- SrGeOsO₆ (C2, No. 5): DFT-r2SCAN theoretical Eg (direct) 0.63 eV, theoretical Eg^SOC 0.52 eV
- bromopyromorphite (Pb₅(PO₄)₃Br): DFT-HSE06 theoretical Eg (direct) 4.70 eV, theoretical Eg^SOC 4.00 eV, theoretical minimum vertical band gap in the presence of SOC 4.17 eV
- K₃NbO₃S (P2₁/m, No. 11): DFT-HSE06 theoretical Eg (direct) 4.67 eV, theoretical Eg^SOC 4.62 eV
- AcTeF (P63/mmc): DFT-HSE06 theoretical Eg (direct) 2.06 eV, theoretical Eg^SOC 1.73 eV, theoretical minimum vertical band gap in the presence of SOC 1.73 eV
- BiSb₃S₆ (P2₁/m, No. 11): DFT-HSE06 theoretical Eg (direct) 1.50 eV, theoretical Eg^SOC 1.24 eV, theoretical minimum vertical band gap in the presence of SOC 1.35 eV
- NdUH₂Br₄ (P6̄m2, No. 187): DFT-HSE06 (remark: 4f levels left out) theoretical Eg (direct) 2.25 eV
- InS (P63/mmc): DFT-HSE06 theoretical Eg (direct) 1.70 eV, theoretical Eg^SOC 1.70 eV; vs experiment: InS (Pnnm): smallest direct gap 2.44 eV (single crystal, 300 K, optical measurements); InS (orthorhombic, Pnnm): band gap 2.07 eV (4.2 K)
- LaHfNbO6 (P-31c): DFT-HSE06 theoretical Eg (direct) 5.39 eV, theoretical Eg^SOC 5.38 eV, theoretical minimum vertical band gap in the presence of SOC 5.38 eV